When an isolated sheet of BiSbSeTe2 (R3m, no. 160) (2-layer) is calculated with optB86b-vdW (remark: doubtful), the EA is 4.59 eV.

We ran DFT-PBEsol on tetragonal Ba122 (I4/mmm, no. 139) and found that its electronic DOS in a window of about ±0.2 eV centered on the Fermi energy is 0.641 states/eV per atom.

We ran HSE06@PBE on an In dopant on a Ga site (site 4 of 4) in Ga4Al2PAs5 (P3m1, no. 156) (1 of 12 replaced) and found that its theoretical widest DOS gap near the Fermi level E_F is 1.440 eV and its theoretical highest occupied to lowest unoccupied eigenvalue gap is 1.440 eV.

When a (001)-oriented film of palladium diarsenide (PdAs2) (about 9 Å thick, with bismuth in place of the outermost arsenic) is calculated with rVV10, the work function is 4.52 eV.

We ran DFT-PBE on InGaN2 (R-3m, no. 166) and found that its E_f is 0.24 eV per atom.

We ran r2SCAN+D3(BJ) on NiGa2S4 (P-3m1) (remark: not the ground state) and found that its lattice parameter a is 3.609 Å, its lattice parameter c is 11.98 Å, its calculated density is 4.010 g/cm^3, its mean NN distance is 2.258 Å and its average interlayer spacing is 11.98 Å. Experimentally, NiGa2S4 (P-3m1) has a = 3.627, c = 12.002 Å (trigonal layered).

When GeTiO4 (P-42_1m, no. 113) is calculated with DFT (LDA) (remark: doubtful: it includes the strain energy of another functional's geometry), the E_f is -2.70 eV per atom.

When a (100) slab of CoNiB2 (P2_1/m, no. 11) (slab thickness = 11.1 Å) is calculated with DFT-PBEsol, the electronic DOS in a window of about ±0.2 eV centered on the Fermi energy is 0.593 states/eV per atom.

When fluorite SrF2 (Fm-3m) is calculated with DFT (LDA), the E_f is -4.18 eV per atom. As measured, it has a formation enthalpy of -1216.3 kJ/mol, or -4.202 eV/atom (298 K).

We ran MS2 on Pd2SiGe (Pmc21) (remark: doubtful: it includes the strain energy of another functional's geometry) and found that its energy relative to the composition-weighted average of PdSi and PdGe in their Pnma forms is 12.74 meV atom⁻¹.

When a neutral Li vacancy in LiC (Immm) (under -1.2% of biaxial strain in the (001) plane, 32-atom cell) is calculated with DFT-PBEsol, the net μ_spin per cell is 0.997 μB and the largest local magnetic moment (spin contribution) is 0.091 μB.

We ran DFT-PBE on the (001) surface of HfTiO4 (P2/c) (7.7 Å film) and found that its mean NN distance is 1.949 Å, its slab thickness d between the centres of the outermost atoms is 6.086 Å and its min. internuclear distance is 1.844 Å.

When a Sb dopant on a Te site (site 1 of 2) in Cd3SSeTe (P1, no. 1) (1 of 4 replaced) is calculated with DFT-PBE, the energy of substitution is 1.32 eV.

We ran DFT-PBEsol on Pt5TlSi (P4/mmm, no. 123) ((001) biaxial strain ε_∥ = +2.25%, ordered-cell indexing) and found that its lattice parameter a is 4.048 Å and its lattice parameter c is 6.974 Å.

When CdHgSSe (R3m, no. 160) is calculated with DFT-r2SCAN (remark: doubtful: it includes the strain energy of another functional's geometry), the E_f is -0.47 eV per atom.

When a (11-20) slab of 2H-copper indium oxide (P6_3/mmc, no. 194) (slab thickness = 5.0 Å) is calculated with DFT-PBEsol, the mean NN distance is 1.881 Å, the slab thickness d between the centres of the outermost atoms is 3.270 Å and the min. internuclear distance is 1.794 Å.

When In4PSbAs2 (Pmm2, no. 25) is calculated with DFT-PBE, the cell volume per atom is 30.7 Å³ per atom.

We ran vdW-DF on Cd6S5Se (Cm, no. 8) and found that its theoretical VBM–CBM gap is 0.93 eV.

We ran r2SCAN+rVV10 on a sheet of GeBiSbSe4 (R3m) (1 layer) (remark: doubtful) and found that its IP is 4.88 eV.

We ran DFT-r2SCAN on a (001) slab of W2MoSi6 (C222, no. 21) (slab thickness = 6.6 Å) (remark: doubtful: it includes the strain energy of another functional's geometry) and found that its specific surface energy is 2.21 J/m^2.

When As substituting for Se in PdSe2 (Pa-3) (1 in 16) is calculated with DFT-PBEsol, the electronic DOS in a window of about ±0.4 eV centered on the Fermi energy is 0.551 states/eV per atom.

When a neutral Ta vacancy (site 1 of 3) in Ti3Ta3C4Si2 (P3m1, no. 156) (48-atom supercell) is calculated with DFT-PBE, the mean outward relaxation of the nearest neighbours around the defect is -0.001 Å and the maximum host-atom displacement is 0.154 Å.

We ran DFT-PBEsol on Ag4PdCuSn2 (Pm) and found that its electronic DOS in a window of about ±0.4 eV centered on the Fermi energy is 0.310 states/eV per atom.

When AuInSn (Amm2, no. 38) is calculated with SCAN (remark: doubtful: it includes the strain energy of another functional's geometry), the E_f is -0.28 eV per atom.